Calculated properties

crystal & symmetry & system & measured & theory & remark & result \\
\hline
Y$_6$TeO$_{12}$ & R$\bar{3}$ & interstitial tellurium (Te$_{i}$) & - & r2SCAN with HSE06 band edges & further charges may be stable & 300 K emission peak width (FWHM) for capture of a VBM hole by the +3 charge state 0.78 eV \\
Ba$_2$OTe & P4/nmm & chlorine dopant on an oxygen site (Cl$_{O}$) & - & r2SCAN+rVV10 with HSE06 band edges & further charges may be stable & trap level E$_t$ − E$_v$ (0/1+) 2.58 eV; donor ionization energy (0/1+) 0.02 eV \\
TiGa$_3$/In$_2$AsP(110) & - & - & - & r2SCAN with HSE06 band edges & this method failed its lab check & Schottky barrier to the conduction band -0.10 eV \\
β-lead tellurite & - & - & - & DFT-r2SCAN & - & 1D u$_{rms}$(Pb) at 298 K 0.111 Å; 1D u$_{rms}$(Te) at 298 K 0.093 Å; 1D u$_{rms}$(O) at 298 K 0.127 Å \\
La$_3$Cu$_2$Au & P$\bar{3}$m1 & gold-197 Mössbauer spectra & - & DFT-r2SCAN & - & Mössbauer quadrupole splitting of gold 0.12 mm/s; electric field gradient (EFG) V$_{zz}$ at gold nuclei 1.11 ×10²¹ V/m²; asymmetry parameter of the electric field gradient at Au 0.00 \\
Ca4NiO6 & R-3c & O vacancy & - & r2SCAN with HSE06 band edges & - & ZPL position for hole capture by a center of charge 0 1.80 eV; relaxation energy for hole capture in charge state 0 0.85 eV; mean energy of the phonons coupled to hole capture by a centre of charge 0 33 meV; lower limit on the Huang–Rhys factor for hole capture by a center of charge 0 25.5; classical barrier for nonradiative hole capture in charge state 0 0.27 eV; peak photon energy emitted if hole capture by the 0 charge state is radiative 0.95 eV \\
antifluorite magnesium stannide & Fm$\bar{3}$m & nitrogen dopant on a tin site (N$_{Sn}$) & - & DFT-HSE06 & - & trap level E$_t$ − E$_v$ (0/1+) 0.05 eV; donor ionization energy (0/1+) 0.14 eV \\
LaIrP & I4$_1$md & - & - & DFT-r2SCAN & - & electric field gradient (EFG) V$_{zz}$ at iridium nuclei 43.8 ×10²¹ V/m²; asymmetry parameter of the electric field gradient at Ir 0.20 \\
MgHg$_2$Cd$_2$Se$_5$ & I$\bar{4}$m2 & neutral magnesium vacancy (V$_{Mg}$), Mg-rich & - & r2SCAN+rVV10 & ends as Cd on Mg's site, 4.2 Å from a vacancy of Cd & ΔE$_f$ 4.74 eV \\
C$_{14}$H$_{16}$CoO$_9$ & P$\bar{1}$ & - & - & r2SCAN+rVV10 & - & shortest H–O bond length 0.97 Å; shortest H–C bond length 1.08 Å; shortest C–O bond length 1.25 Å; minimum C–C interatomic distance 1.37 Å; shortest Co–O bond length 2.05 Å \\
silver ditungstate & P$\bar{1}$ & neutral tungsten vacancy (V$_{W}$), site 2i at 0.23 0.25 0.72, W-rich & - & DFT-r2SCAN & - & ΔE$_f$ 11.44 eV \\
Mg$_{14}$NbSb & Amm2 & - & - & DFT-r2SCAN & - & number of electrons per f.u. not assigned to any atom 0.65 \\
CuMnSeS & R3m & - & - & r2SCAN with spin–orbit coupling & - & orbital moment μ$_L$ of Cu with magnetisation parallel to [423] 0.007 Bohr magnetons; orbital moment μ$_L$ of Mn with magnetisation parallel to [423] 0.004 Bohr magnetons; orbital moment μ$_L$ of Se with magnetisation parallel to [423] 0.007 Bohr magnetons; orbital magnetic moment of manganese with spins along the b axis 0.010 Bohr magnetons; orbital magnetic moment of selenium with spins along the b axis 0.010 Bohr magnetons \\
Hf$_8$Zr$_3$ & R$\bar{3}$m & - & - & DFT-r2SCAN & - & number of electrons per f.u. not assigned to any atom 0.02 \\
tribarium silicate & I4/mcm & aluminum dopant on a silicon site (Al$_{Si}$), in the growth that favours it most & - & r2SCAN with HSE06 band edges & further charges may be stable & formation energy (charge 0, Fermi level at VBM) 0.34 eV; formation energy (charge -1, Fermi level at VBM) 1.10 eV \\
orthorhombic CuTe(001) on cubic PbTe(100) & - & - & - & r2SCAN+rVV10 with HSE06 band edges & this method failed a lab check: a barrier's change between two metals on one substrate & Schottky barrier to the conduction band 0.18 eV; Schottky barrier to the valence band 0.03 eV \\
K$_2$Ce(PO$_4$)$_2$ & I4$_1$/amd & on the r2SCAN structure & K2Ce(PO4)2 (P21/c): band gap = 2.46 eV (optical absorption) & G0W0 from r2SCAN, plus r2SCAN's shift by spin-orbit coupling & - & calculated E$_g$^dir 3.61 eV \\
K$_4$Na$_2$TeO$_6$ & P2$_1$/c & hole transport & - & r2SCAN with spin–orbit coupling & The holes are so heavy that they may hop rather than move in bands, which the calculation assumes & maximum S²σ/τ at 300 K 6.1 ×10¹⁰ W/(m K² s); maximum S²σ/τ at 600 K 5.4 ×10¹⁰ W/(m K² s); maximum S²σ/τ at 900 K 4.5 ×10¹⁰ W/(m K² s) \\
Mg$_x$Cu$_{1-x}$WO$_4$ (x = 0.75) & P2/c & substitutionally disordered alloy & - & DFT-r2SCAN & - & total spin moment per atom 0.00 μ_B/atom; V/V$_{Vegard}$ − 1 -0.6 % \\
rock-salt AgBr & Fm-3m & on the r2SCAN structure & band gap = 2.5 eV (powder, UV-vis diffuse reflectance) & evGW0 & - & calculated energy gap 2.84 eV \\
dzharkenite (iron diselenide) & - & - & - & HSE06 with spin–orbit coupling & - & intrinsic thermopower at 900 K -726 μV/K \\
NiIrTe$_4$ & P2/m & - & - & r2SCAN+rVV10 & - & magnitude of the Ir quadrupole coupling constant 179 MHz; position of the highest-frequency peak in the iridium NQR spectrum 94.9 MHz \\
CaCrF4 & I4/mcm & - & - & r2SCAN with spin–orbit coupling & - & orbital moment of Cr for c-axis magnetisation -0.010 Bohr magnetons \\
W(110)/1L SnS contact & - & - & - & r2SCAN+rVV10 & the sheet didn't stay whole & equilibrium interlayer distance d$_{eq}$ 1.892 Å \\